When indium copper iron selenide (InCuFe$_2$Se$_4$) (space group I$\bar{4}$2m) is calculated with r²SCAN, the lattice parameter a is 5.682 Å and the cell parameter along the c axis is 11.63 Å. Experimentally, it has a = 5.769, c = 11.495 Å (powder X-ray diffraction).
We ran evGW0@r2SCAN on the point defect v$_{Si}^{0}$ in beta-potassium silyl (40-site supercell) and found that its computed largest energy gap near the Fermi level is 3.705 eV and its computed highest occupied to lowest unoccupied eigenvalue gap is 3.705 eV.
When the (11$\bar{2}$0) surface plane of zirconium niobium gallium carbide (Zr$_3$NbGa$_2$C$_2$) (space group P3m1) (d$_{slab}$ = 8.1 Å) is calculated with HLE17, the density of electronic states g(E) within roughly 0.2 eV on either side of the Fermi level is 0.584 states/eV per atom.
When the point defect Si$_{Ge}^{0}$ in Ge$_2$Si$_2$TaW (space group P4/mmm) (relative to the pure elements, supercell of 24 atoms) is calculated with LDA (remark: doubtful: it includes the strain energy of another functional's geometry), the defect formation energy is -0.34 eV.
We ran PBEsol on the (100) surface plane of V$_8$Mo intermetallic (space group I4/mmm) (d$_{slab}$ = 4.5 Å) and found that its workfunction is 3.85 eV.
When a (001) film of Ti$_3$Ni intermetallic (thickness ~8 Å, Cu replacing the outermost Ni atoms) is calculated with HISS, the computed energy gap is 0.00 eV.
When Nb$_2$Co$_3$Cu intermetallic (space group Ama2) is calculated with r²SCAN, the formation energy is -0.05 eV per atom.
When the point defect v$_{Ba}^{0}$ in barium magnesium oxide (BaMgO$_2$) (space group P3$_1$21) (relative to the pure elements, supercell of 36 atoms) is calculated with SevenNet-l3i5 (machine-learned potential), the defect formation energy is 6.23 eV.
We ran LDA on the point defect O$_{Cl}$ in AsClHg$_3$S$_4$ (space group P6$_3$mc) (substitution level 1/4) and found that its total spin moment per cell is 1 Bohr magnetons and its largest single-site spin moment (m$_{max}$) is 0.244 Bohr magnetons.
When the (100) surface plane of thallium copper fluoride (TlCuF$_3$) (space group I4/mcm) (d$_{slab}$ = 11.9 Å) is calculated with r²SCAN, the mean nearest-neighbor separation is 2.062 Å, the distance between the top and bottom atomic planes of the slab is 11.32 Å and the minimum interatomic distance is 1.812 Å.
We ran r2SCAN-L on the point defect Ru$_{V}^{0}$ (next to 2 Ru and 6 V) in V$_7$Ru intermetallic (space group Im$\bar{3}$m) (32-site supercell) and found that its density of electronic states g(E) within roughly 0.4 eV on either side of the Fermi level is 1.231 states/eV per atom.
We ran optB88-vdW on the (10-10) surface of Ti2NbAl3 (space group P-3m1) (7.8 Å film) and found that its workfunction is 3.84 eV.
We ran rVV10 on zirconium tantalum selenide (Zr$_2$TaSe$_6$) (space group R$\bar{3}$) and found that its second-order elastic constant C$_{44}$ is 13.07 GPa and its Hill-averaged Poisson ratio is 0.238.
When Ba4BO7 (space group P1) (middle pair) is calculated with r²SCAN, the minimum distance between the two boron atoms is 3.404 Å.
We ran r²SCAN on the (010) surface of Pb4O2SBr2 (space group C2/m) (8.1 Å film) and found that its electron affinity (EA) is 2.87 eV.
When the point defect Cu$_{Ni}$ in strontium nickel fluoride (SrNi$_2$F$_6$) (space group P$\bar{3}$1m) (substitution level 1/6) is calculated with HLE17, the total spin moment per cell is 11 Bohr magnetons and the largest single-site spin moment (m$_{max}$) is 1.715 Bohr magnetons.
When Sc4Ga3Ge (space group Pmm2) is calculated with HSEsol, the density of electronic states g(E) within roughly 0.4 eV on either side of the Fermi level is 0.546 states/eV per atom.
When the point defect Ag$_{Fe}$ in ClFeLiMoO$_4$ (space group P2$_1$/m) (substitution level 1/4) is calculated with r2SCAN+rVV10, the total spin moment per cell is 13 Bohr magnetons and the largest single-site spin moment (m$_{max}$) is 3.747 Bohr magnetons.
We ran TM on Cl substituting for O (site 2 of 6) in NbTi3O8 (space group Pmm2) (1 in 16) and found that its density of electronic states g(E) within roughly 0.4 eV on either side of the Fermi level is 0.409 states/eV per atom.
We ran PBEsol on half-Heusler MnNiSb (space group F$\bar{4}$3m) and found that its density of electronic states g(E) within roughly 0.4 eV on either side of the Fermi level is 0.304 states/eV per atom, its spin polarisation in the vicinity of the Fermi level is 66.58 % and its largest single-site spin moment (m$_{max}$) is 3.617 Bohr magnetons. Experiment gives MnNiSb (F-43m) an ordered moment of 3.85 μB (for Mn, XMCD sum rules).
We ran vdW-DF3-opt2 on the point defect v$_{Rh}^{0}$ in Ge$_2$RhSiSr (space group I4mm) (45-site supercell) and found that its density of electronic states g(E) within roughly 0.4 eV on either side of the Fermi level is 0.364 states/eV per atom.
When the (100) surface of alpha-cristobalite GeO2 (space group P41212) (12.5 Å film) is calculated with LDA (remark: doubtful: it includes the strain energy of another functional's geometry), the surface energy γ is 0.46 J/m^2.
When the point defect v$_{Zn}^{0}$ (next to 8 Au and 4 Zn) in NbAu$_2$Zn$_3$ intermetallic (space group P4/mmm) (relative to the pure elements, supercell of 24 atoms) is calculated with r2SCAN+SOC, the defect formation energy is 0.61 eV.
We ran r2SCAN+rVV10 on the point defect v$_{La}^{0}$ in barium lanthanum iron sulfide (BaLa$_2$FeS$_5$) (space group I4/mcm) (relative to the pure elements, supercell of 36 atoms) and found that its defect formation energy is 5.75 eV.
When Ga substituting for B in W3B2 (space group P4/mbm) (1 in 12) is calculated with HSE06, the energy of substitution is 2.62 eV.
When Hf2TaS3Se3 (space group R3) is calculated with r2SCAN+rVV10 (remark: doubtful: it includes the strain energy of another functional's geometry), the formation energy is -1.47 eV per atom.
We ran r²SCAN on AlC$_2$KO$_6$ (space group R$\bar{3}$) and found that its lattice parameter a is 4.702 Å and its cell parameter along the c axis is 17.84 Å.
When the (100) surface plane of ScNi$_2$Al$_2$ intermetallic (space group P4/nmm) (d$_{slab}$ = 3.8 Å) is calculated with r²SCAN, the surface energy γ is 1.57 J/m^2.
We ran WC on a neutral N interstitial in Ca5InSi2 (space group Fmmm) (32-atom cell) and found that its density of electronic states g(E) within roughly 0.4 eV on either side of the Fermi level is 0.558 states/eV per atom.
We ran evGW0@r2SCAN on ordered MgMnTe$_{0.5}$Se$_{1.5}$ (space group Fmm2) (remark: not the ground state) and found that its computed energy gap is 2.63 eV.
We ran mBEEF on a neutral Ga-on-Al antisite in Y8GaAl2 (space group P-1) (33-atom cell) and found that its density of electronic states g(E) within roughly 0.4 eV on either side of the Fermi level is 0.962 states/eV per atom.
When Y$_3$UBi$_4$ intermetallic (space group Pm$\bar{3}$m) is calculated with PBEsol, the mass density is 9.157 g/cc, the mean nearest-neighbor separation is 3.121 Å, the lattice parameter a is 6.241 Å, the mean U–neighbor distance (6 nearest neighbors) is 3.121 Å and the mean Y–neighbor distance (6 nearest neighbors) is 3.121 Å.